Computed values

[GGA-PBEsol] Ni4AgCuSn2 (Pm), shear strain of +3% between the [001] and [010] directions: D(E) averaged from about 0.2 eV below to about 0.2 eV above E_F = 0.604 states/eV per atom, strain energy per atom = 1.898 meV per atom, σ_shear = 1.463 GPa
[WC] Mo2Ir (Fm-3m): D(E) averaged from about 0.2 eV below to about 0.2 eV above E_F = 0.989 states/eV per atom, ⟨v_F⟩ = 3.766 10⁵ m/s
[GGA-PBEsol] LiPbAlP2 (Pmmm), on the lattice of LiPbAlAs2: D(E) averaged from about 0.2 eV below to about 0.2 eV above E_F = 0.545 states/eV per atom
[GGA-PBE] rhombohedral BiFeO3 (R3c), -3% biaxial strain in the (10-10) plane (remark: not the ground state): D(E) averaged from about 0.2 eV below to about 0.2 eV above E_F = 0.634 states/eV per atom, spin polarization near the Fermi level = -53.94 %, highest spin moment of any atom = 3.123 μ_B, strain energy per atom = 9.442 meV per atom, mean in-plane stress (negative in compression) = -3.850 GPa; vs measured: unstrained BiFeO3 (rhombohedrally distorted perovskite, R3c): ordered moment = 4.11 μB (single crystal, for Fe)
[GGA-PBE] Mo6GaAl (Pm-3): D(E) averaged from about 0.2 eV below to about 0.2 eV above E_F = 0.442 states/eV per atom
[revTPSS] Al4TeSeP2 (Fmm2): D(E) averaged from about 0.2 eV below to about 0.2 eV above E_F = 0.313 states/eV per atom
[GGA-PBEsol] SnSeTe (P6_3mc), cell parameters taken from MoSeTe (remark: doubtful): D(E) averaged from about 0.2 eV below to about 0.2 eV above E_F = 0.597 states/eV per atom
[LDA] ZrCuPb2 (P4/nmm), (001) biaxial strain, ε_∥ = +3.6%, ε_⊥ = 0: D(E) averaged from about 0.2 eV below to about 0.2 eV above E_F = 0.539 states/eV per atom
[GGA-PBE] TiPt2NiSi4 (Pm), (010) biaxial strain, ε_∥ = +2%, ε_⊥ = 0: D(E) averaged from about 0.2 eV below to about 0.2 eV above E_F = 0.590 states/eV per atom, strain energy per atom = 12.16 meV per atom, mean in-plane stress (negative in compression) = 6.226 GPa
[TPSS] GeSiCSn (Pmm2), at 5 GPa: D(E) averaged from about 0.2 eV below to about 0.2 eV above E_F = 0.250 states/eV per atom, ⟨v_F⟩ = 8.725 10⁵ m/s
[BLYP] TiAlP2 (P-4m2): D(E) averaged from about 0.2 eV below to about 0.2 eV above E_F = 0.847 states/eV per atom, ⟨v_F⟩ = 2.006 10⁵ m/s, spin polarization near the Fermi level = 63.18 %, highest spin moment of any atom = 0.693 μ_B
[GGA-PBEsol] PbPdO2 (Imma), under uniaxial strain of +1.5% in the [001] direction, other dimensions fixed (remark: doubtful): D(E) averaged from about 0.2 eV below to about 0.2 eV above E_F = 0.074 states/eV per atom
[r²SCAN] MgMn2SbBi (P3m1): D(E) averaged from about 0.2 eV below to about 0.2 eV above E_F = 0.778 states/eV per atom, spin polarization near the Fermi level = 2.60 %, highest spin moment of any atom = 2.726 μ_B
[r²SCAN] MoReSe3Te (P3m1), at 1.5 GPa: D(E) averaged from about 0.2 eV below to about 0.2 eV above E_F = 0.351 states/eV per atom, spin polarization near the Fermi level = 77.94 %, highest spin moment of any atom = 0.964 μ_B
[LDA] PbGe2C (R3m), -0.8% biaxial strain in the (11-20) plane: D(E) averaged from about 0.2 eV below to about 0.2 eV above E_F = 0.050 states/eV per atom, strain energy per atom = 1.525 meV per atom, mean in-plane stress (negative in compression) = -1.628 GPa
[PBE+D3(BJ)] 1T-TaSe2 (P-3m1), on the lattice of HfSe2: D(E) averaged from about 0.2 eV below to about 0.2 eV above E_F = 0.742 states/eV per atom, ⟨v_F⟩ = 3.874 10⁵ m/s, modulus of rigidity (Hill average) = 23.21 GPa, Young's modulus (Voigt–Reuss–Hill average) = 51.31 GPa, single-crystal elastic constant C11 = 83.38 GPa, single-crystal elastic constant C12 = 8.21 GPa